DFT results

When Mg₄MnTe₄Se (I-4, no. 82) is calculated with r2SCAN+rVV10 shifted to the HSE06 gap, the long-wavelength limit of the optical refractive index n∞ is 2.26, the high-frequency dielectric constant is 5.12, the n at 589 nm is 2.39, the static electronic birefringence is 0.002, the birefringence Δn at 589 nm is 0.004 and the Abbe no. is 13.

We ran r²SCAN on HfIr (Cmcm) and found that its plasma frequency ωp is 4.02 eV, its r.m.s. Fermi speed is 6.07 ×10⁵ m/s, its bulk resistivity × electron mean free path is 19.2 ×10⁻¹⁶ Ω m², its plasma frequency along the direction where it is lowest is 1.94 eV, its largest principal plasma frequency is 5.74 eV and its ρλ product along the best axis is 9.77 ×10⁻¹⁶ Ω m².

When Ta₃Pd₃Te₁₄ (P2₁/m, no. 11) is calculated with r2SCAN+rVV10, the average Bader volume of Pd is 18.1 Å³, the average Bader volume of Ta is 14.9 Å³ and the average Bader volume of Te is 32.0 Å³.

We ran r²SCAN on ZrO₂ (zirconium dioxide) (Pca2₁, no. 29) and found that its shear elastic modulus is 107 GPa, its Young's modulus of elasticity is 273 GPa, its Poisson ratio is 0.28, its crystal density is 5.99 g cm⁻³, its bulk modulus under hydrostatic loading is 205 GPa and its A^U is 0.20. When ZrO2 (monoclinic, P21/c) is measured, the shear modulus is 96 GPa (polycrystal, 298 K). When ZrO2 (phase not stated) is measured, the Young's modulus is 190 GPa (298 K), the Poisson's ratio is 0.3 (commercial gauge block ceramic), the density is 6.1 g/cm³ (structural zirconia ceramic) and the bulk modulus is 212 GPa.

When K3Yb(PO4)2 (C2/m) is calculated with r²SCAN, the magnetic polarization J is 0.056 T. In the lab, K3Yb(PO4)2 (P21/m) shows a saturation moment per atom of 0.1304 μB (powder, in a saturating field, 1.8 K, saturation of M(H) at 5-7 T).

We ran r²SCAN on RuMo₂Se₄ (P-1, no. 2) and found that its electron effective mass at 9° from the c axis is 0.37 mₑ, its effective mass of electrons at an angle of 12° to the crystallographic b axis is 0.95 mₑ and its electron effective mass m* along a direction tilted 11° from the reciprocal axis a* is 3.6 mₑ.

We ran r²SCAN on Ti₂Fe₃Sn (P6₃/mmc, no. 194) and found that its principal EFG component Vzz at the Sn site is -7.42 ×10²¹ V/m² and its asymmetry parameter of the electric field gradient at Sn is 0.00.

When Rh2IrPd (R-3m) is calculated with r²SCAN, the theoretical band gap with SOC is 0.00 eV.

When BaCa₅Au₆ (P2/m, no. 10) is calculated with r²SCAN, the average partial charge on barium by Bader partitioning is 1.16 e, the average partial charge on calcium by Bader partitioning is 1.39 e and the average partial charge on gold by Bader partitioning is -1.36 e.

We ran HSE06 on KWCl6 (C2/c) and found that its theoretical bandgap is 1.4 eV.

We ran r2SCAN+rVV10 on Ba₂AgN (R3m, no. 160) and found that its in-plane (ab) electron effective mass is 0.32 mₑ and its me* along c is 0.28 mₑ.

When YMgGe (I4/mmm, no. 139) is calculated with r²SCAN, the 4d-projected local density of states at the Fermi level per eV per yttrium atom is 0.62, the 4s-projected local density of states at the Fermi level per eV per germanium atom is 0.011 and the 4p-projected local density of states at the Fermi level per eV per germanium atom is 0.23.